DFT results

According to DFT (PBEsol), K2NiF4 in I4/mmm has a maximum atom-resolved spin moment of 1.572 μ_B. Experiment gives K2NiF4 (I4/mmm) an ordered moment of 2 μB (K2NiF4 type, for Ni). According to DFT (PBE), Na₂VF₆ in #12 has a maximum atom-resolved spin moment of 0.962 μ_B and an E − E(P3̄m1) of -23.55 meV atom⁻¹. According to DFT (PBEsol), M′-type NdTaO₄ (+1% biaxial strain in the (010) plane) has a maximum atom-resolved spin moment of 2.814 μ_B and a ⟨σ∥⟩ (tension positive) of 2.966 GPa. At the hybrid DFT (HSE06) level, a sheet of Zr2VWTe8 (remark: not the ground state; doubtful) shows a maximum atom-resolved spin moment of 1.841 μ_B. According to DFT (PBE), Ca₃FeCu₂Pb₃ in #44 has a maximum atom-resolved spin moment of 2.710 μ_B. According to PBE+U, KV₂F₇ in #65 has a maximum atom-resolved spin moment of 1.910 μ_B. According to LDA (VWN), CdMnTe₂ in #8 has a maximum atom-resolved spin moment of 4.094 μ_B. According to mBJ, LiVF3 in R-3 (+1% biaxial strain in the (0001) plane) has a maximum atom-resolved spin moment of 2.726 μ_B. At the DFT (r2SCAN) level, Fe₂Ge₃ in #116 (on the lattice of Ru2Ge3) shows a maximum atom-resolved spin moment of 2.342 μ_B. According to DFT (PBEsol), CsCrP₂Se₇ in #5 (+0.5% uniaxial strain along [100]) has a maximum atom-resolved spin moment of 3.283 μ_B. At the hybrid DFT (HSE06) level, Bi₂FeAlO₆ in #146 (-1.2% uniaxial strain along [1-100]) (remark: not the ground state) shows a maximum atom-resolved spin moment of 4.195 μ_B. At the PBE+U level, Mg₂FeGaO₅ in #46 shows a maximum atom-resolved spin moment of 4.230 μ_B. At the PBE+U level, GdRhAgIn3 in Pmma shows a maximum atom-resolved spin moment of 6.950 μ_B. At the PBEsol+U level, AgCrSSe in #160 (at 3 GPa) shows a maximum atom-resolved spin moment of 3.133 μ_B. According to PBE+U, KInCr₂F₁₀ in #51 has a maximum atom-resolved spin moment of 2.880 μ_B. At the revPBE level, LiCoF₄ in #14 (+2% uniaxial strain along [010]) shows a maximum atom-resolved spin moment of 3.043 μ_B. Experimentally, LiCoF4 (P21/c) has an ordered moment of 3.62 μB (for Co, at 2 K, by neutron diffraction, on a powder).